According to vdW-DF-cx, NiPS₃ (space group #12) (+2% biaxial strain in the (001) plane) has a total magnetic moment per atom of 0.00 μ_B/atom.

At the GGA-PBE level, HfZrO3Se (space group Pmm2) (remark: doubtful: it relaxed to a cell whose proportions differ from the given one's by over 8%) shows an electron effective mass of 0.82 m_e.

According to GLLB-SC, tin hafnium sulfide (Sn₂HfS₆) (space group #164) has a hole effective mass (harmonic mean over directions) of 1.192 m_e.

At the GGA-PBEsol level, tungsten molybdenum ruthenium oxide (WMoRuO₉) (space group #99) shows an E_form of -1.65 eV atom⁻¹.

According to PET-OMAD-S (machine-learned potential), PbSn₂SSe₂ (space group #156) has an E_form of -0.48 eV atom⁻¹.

According to PBE+U, wurtzite ZnO (space group P63mc) (-1% uniaxial strain along [1-100]) has a hole effective mass (harmonic mean over directions) of 0.605 m_e. Experimentally, unstrained ZnO (P63mc) has a hole mass of 0.59 m_e (overall value).

At the PBE0@PBE level, mercury zinc sulfide (HgZnS₂) (space group #156) shows a calculated smallest valence-to-conduction band gap at the same k-point of 1.911 eV.

According to MACE-MPA-0 (machine-learned potential), TiTaNbRu₉ intermetallic (space group #99) has an atomic volume of 14.8 Å3/atom.

At the r²SCAN level, gallium scandium nitride (GaScN₂) (space group #156) (remark: without LO-TO splitting) shows a highest optical phonon frequency at Γ of 634 1/cm.

According to PET-OMat-S (machine-learned potential), a sheet of In2SeS (+1.2% biaxial strain in its plane) has a softest optical mode frequency at q = 0 (negative if unstable) of 38.75 1/cm.

At the GGA-PBEsol level, Hf3SnO8 (space group P2/m) (at 3 GPa) shows an atomic volume of 12.2 Å3/atom.

At the HSE06@PBE level, Cs₂Ba₂Cl₃Br₃ (space group #115) shows a calculated bandgap energy of 5.19 eV.

According to HSE, Cu2GaAlO4 (space group P-3m1) has a calculated smallest valence-to-conduction band gap at the same k-point of 4.064 eV.

According to r²SCAN, Sc₃C₂I (space group #164) has an E_form of -0.92 eV atom⁻¹.

At the GGA-PBEsol level, NaEuCd2 (space group P4/mmm) (on the lattice of NaEuTl2) shows a calculated bandgap energy of 0.00 eV.

At the GFN1-xTB (tight binding) level, tin silicide (SnSi₇) (space group #8) (on the lattice of GeSi7) shows a calculated bandgap energy of 0.16 eV.

At the GGA-PBE level, BaZn₂CTe (space group #156) (remark: without LO-TO splitting) shows a highest optical phonon frequency at Γ of 500 1/cm.

At the GGA-PBEsol level, barium calcium zirconium oxide (BaCaZr₂O₆) (space group #38) (remark: doubtful) shows a hole effective mass (harmonic mean over directions) of 1.827 m_e.

At the vdW-DF2 level, iron chloride (FeCl₂) (space group #166) (+1.5% biaxial strain in the (0001) plane) shows a D(E) averaged from about 0.2 eV below to about 0.2 eV above EF of 1.182 states/eV per atom, a mean carrier speed at the Fermi energy of 0.975 10⁵ m/s, a DOS spin polarization near EF of -100 % and a largest single-site spin moment (m_max) of 3.572 μB. Experimentally, unstrained FeCl2 (CdCl2 type, R-3m) has an ordered moment of 4.5 μB (for Fe, extrapolated to 0 K).

At the PET-OMAD-S+D3(BJ) (machine-learned potential) level, 21R-SiC (+0.5% biaxial strain in the (11-20) plane) shows an atomic volume of 10.2 Å3/atom. In the lab, unstrained SiC (P3m1) shows a volume of 10.34 Å³/atom (diffraction).

At the GGA-PBEsol level, rock-salt RbBr (space group Fm-3m) shows a calculated smallest valence-to-conduction band gap at the same k-point of 4.219 eV. Experiment gives it a band gap of 7.2 eV (rock salt, mostly low-temperature values).

According to rSCAN, CuPt-ordered Ga2PAs (space group R3m) has a calculated smallest valence-to-conduction band gap at the same k-point of 1.485 eV. In the lab, GaP0.5As0.5 (alloy, F-43m) shows a smallest direct gap of 2.04 eV (polycrystal, 1e+17 carriers per cm³, 300 K, electroreflectance).

According to GGA-PBEsol, Ga₃AsSb₂ (space group #8) (Imm2 order) has a lattice parameter a of 7.314 Å, a unit-cell edge length b of 12.68 Å, a lattice constant c of 4.223 Å, a mass density of 5.481 g cm⁻³ and an average nearest-neighbor distance of 2.529 Å.

According to GW (G0W0 from PBE), indium aluminum antimonide (In₂AlSb₃) (space group #156) (+2% uniaxial strain along [11-20]) (remark: doubtful: the step to a band edge, which was taken from another method's bands, may not hold here) has a calculated smallest valence-to-conduction band gap at the same k-point of 0.879 eV.